Calculated properties

gamma-CuTi-type TiAg (ε_[110] = +1.6%, uniaxial) was studied in BEEF-vdW, where its density of electronic states g(E) within roughly 0.2 eV on either side of the Fermi level equals 0.537 states/eV per atom, its average vF equals 3.513 10⁵ m/s, its E(ε) − E(0) equals 0.519 meV per atom and its stress along the uniaxial loading direction (positive for tension) equals 0.868 GPa. SrAl₄S₇ (C2/c) (ε_[010] = +1%, uniaxial) was studied in r²SCAN, where its theoretical Eg (direct) equals 3.372 eV. Cs3Bi2Br9 (P-3m1) (-1.5% biaxial strain in the (0001) plane) was studied in r²SCAN, where its E(ε) − E(0) equals 1.318 meV per atom and its ⟨σ∥⟩ (tension positive) equals -0.370 GPa. NaH₄WNS₄ (I-4) was studied in rVV10, where its conduction-band effective mass equals 0.85 m_e. CaCdSe₂ (R-3m) was studied in r²SCAN, where its ρ_calc equals 5.229 g/cc, its mean nearest-neighbor separation equals 2.889 angstrom, its cell parameter a equals 4.139 angstrom, its c equals 19.93 angstrom and its mean distance between the cadmium site and the 6 closest atoms equals 2.867 angstrom. Within PET-OMAD-S (machine-learned potential), SiGe (P3m1) (under an applied pressure of 4.5 GPa) (remark: without LO-TO splitting) is found to have a highest-frequency Γ mode without LO–TO splitting of 424 cm⁻¹. Measurements on Si0.5Ge0.5 (diamond-type random alloy, Fd-3m) find a highest zone-centre phonon of 490 cm⁻¹ (film, 300 K, Raman scattering). Rb2AgRhH6 (P-3m1) was studied in WC (remark: without LO-TO splitting), where its highest-frequency Γ mode without LO–TO splitting equals 1823 cm⁻¹. Within PBEsol, cesium hydrosulfide (I4/m) is found to have a mean atomic volume of 24 Å3/atom. Ca₂HgF₆ (Immm) (-2.4% equibiaxial strain in (001)) was studied in r²SCAN, where its cell parameter a equals 3.773 angstrom, its unit cell dimension b equals 5.354 angstrom, its c equals 11.94 angstrom, its ρ_calc equals 5.433 g/cc, its mean nearest-neighbor separation equals 2.325 angstrom and its minimum distance from F to its nearest neighbors equals 2.315 angstrom. Li₂H₆PtO₆ (P-3) was studied in MACE-MPA-0+D3(BJ) (machine-learned potential), where its mean atomic volume equals 7 Å3/atom. Within PBEsol, H₄SnNBr₃ (R3) is found to have a Debye characteristic temperature from elastic data of 153.8 K. Mg6ZnO7 (I4/mmm) was studied in PBEsol, where its optical birefringence (extraordinary minus ordinary) equals -0.019. Within MACE-MPA-0 (machine-learned potential), Al4As3Bi (P-43m) is found to have a formation enthalpy of -0.3 eV/atom. Ba₃Ti₂SnO₉ (P-3m1) was studied in rigid-ion Morse (force field), where its bulk modulus K equals 160 GPa. Within r2SCAN+D4, Ba₂SrGa₂ (P-3m1) is found to have a density of electronic states g(E) within roughly 0.2 eV on either side of the Fermi level of 0.649 states/eV per atom. Within PBEsol, SnHfGe2O7 (C2) is found to have a conduction-band effective mass of 1.78 m_e. Mg₃Y₃PtSi₂ (P-62m) was studied in r²SCAN, where its mean atomic volume equals 21 Å3/atom. Y₄CS₂ (Cmmm) was studied in PBEsol, where its bulk resistivity at room temperature equals 30 micro-ohm cm. Within HSE06, Cu₂MnSiSe₂Te₂ (Fmm2) is found to have a maximum local spin moment of 4.573 μB. NaCaSeCl (R3m) was studied in PET-OMat-S (machine-learned potential), where its lowest zone-centre optic mode frequency (negative when imaginary) equals 87.47 cm⁻¹, its lattice thermal conductivity (κxx + κyy + κzz)/3 at room temperature equals 1.366 W/(m K), its phonon thermal conductivity perpendicular to the c-axis at room temperature equals 1.649 W/(m K), its phonon thermal conductivity along the c-axis at room temperature equals 0.802 W/(m K) and its average κL at room temperature (isotopically pure) equals 1.373 W/(m K). molybdenum diarsenide (Pa-3) was studied in vdW-DF-C09, where its density of electronic states g(E) within roughly 0.4 eV on either side of the Fermi level equals 0.828 states/eV per atom, its spin polarisation near the Fermi level equals 42.12 % and its maximum local spin moment equals 2.024 μB. Ge3C (P-4m2) was studied in r²SCAN, where its ρ_calc equals 5.639 g/cc, its mean nearest-neighbor separation equals 2.167 angstrom, its mean bond length at the Ge site for 4-fold coordination equals 2.274 angstrom and its mean bond length at the C site for 4-fold coordination equals 2.102 angstrom. Within HSEsol, AgGaSeTe (Cc) (under an applied pressure of 6 GPa) is found to have a theoretical Eg (direct) of 1.461 eV. Within PBEsol, Y₂Si₃ (Imm2) is found to have a lowest zone-centre optic mode frequency (negative when imaginary) of 104.8 cm⁻¹, an electron-phonon mass enhancement parameter λ of 0.341 and an electron mean free path (EMFP) at room temperature of 6.805 nm. SrAlF₆ (Fm-3m) (+1.2% equibiaxial strain in (001)) was studied in HSE06, where its mean atomic volume equals 19 Å3/atom. Within SevenNet-l3i5 (machine-learned potential), KAu₂PSe₄ (I222) is found to have a mean atomic volume of 30 Å3/atom. B₄NP₂As (Pm) was studied in PET-MAD-S 1.6 (machine-learned potential), where its formation enthalpy equals -0.2 eV/atom. Within HSE06, Mg₂Pb₃S₃Se₂ (R-3m) ((10-10) in-plane biaxial strain of +2%, no out-of-plane cell relaxation) is found to have a mean nearest-neighbor separation of 2.830 angstrom, a minimum distance from S to its nearest neighbors of 2.705 angstrom and a distance from sulfur to the furthest atom in its first coordination sphere of 3.020 angstrom. Within PBEsol, HgZn₂Te₃ (P3m1) (remark: doubtful: the gap is so narrow that the bands may be inverted) is found to have a conduction-band effective mass of 0.03 m_e. Within PET-OMAD-S+D3(BJ) (machine-learned potential), GaBr₂I (C2/m) is found to have a formation enthalpy of -0.9 eV/atom. Zr2GaP (Cmcm) was studied in r2SCAN+SOC, where its density of electronic states g(E) within roughly 0.2 eV on either side of the Fermi level equals 0.391 states/eV per atom. BaMg₂AgZn (I4mm) was studied in r²SCAN, where its bulk resistivity at room temperature equals 23 micro-ohm cm.